We ran DFT-r2SCAN on Ca₄Mn₂O₇ (space group Cmce, #64) and found that its mean atomic volume is 12 Å³/atom.
We ran DFT-r2SCAN on YMn₂B₆ (space group Immm, #71) (nonmagnetic calculation) and found that its mean atomic volume is 9 Å³/atom.
When ScSn₃ (space group Pm3̄m, #221) is calculated with r²SCAN+rVV10, the mean atomic volume is 24 Å³/atom.
When tantalum dioxide (TaO₂) (space group I4₁/a, #88) (nonmagnetic calculation) is calculated with DFT-HSE06, the mean atomic volume is 12 Å³/atom. Experimentally, TaO2 (I41/a) has a volume of 11.31 Å³/atom (diffraction).
When ScMgIn (space group P6₃/mmc, #194) is calculated with DFT-r2SCAN, the mean atomic volume is 22 Å³/atom.
When Ti₅VIr₆ (space group Immm, #71) is calculated with DFT-r2SCAN, the mean atomic volume is 15 Å³/atom.
We ran DFT-r2SCAN on MgGaF₅ (space group P1̄, #2) and found that its mean atomic volume is 12 Å³/atom.
We ran r²SCAN+rVV10 on potassium tetraselenotungstate (K₂WSe₄) (space group Pnma, #62) and found that its mean atomic volume is 31 Å³/atom.
When CaBi₂SnO₆ (space group R3, #146) is calculated with DFT-HSE06, the mean atomic volume is 15 Å³/atom.
When Sc₆SbS₅ (space group C2/m, #12) is calculated with r²SCAN+rVV10, the mean atomic volume is 19 Å³/atom.
We ran DFT-r2SCAN on Pr₂Ni₃Ga (space group Imm2, #44) and found that its mean atomic volume is 20 Å³/atom.
When ZnAlAsS (space group R3m, #160) is calculated with DFT-r2SCAN, the mean atomic volume is 21 Å³/atom.
We ran r²SCANh on HgCd₁₅Be₈O₂₄ (space group P1, #1) and found that its mean atomic volume is 12 Å³/atom.
We ran DFT-HSE06 on aluminum antimonide (AlSb) (space group F4̄3m, #216) and found that its mean atomic volume is 29 Å³/atom. Experimentally, it has a volume of 28.86 Å³/atom (diffraction).
We ran HSEsol on BiIn₈Ga₁₆Al₇O₄₈ (space group C2, #5) and found that its mean atomic volume is 11 Å³/atom.
We ran DFT-r2SCAN on CaReB₄ (space group Pbam, #55) and found that its mean atomic volume is 10 Å³/atom.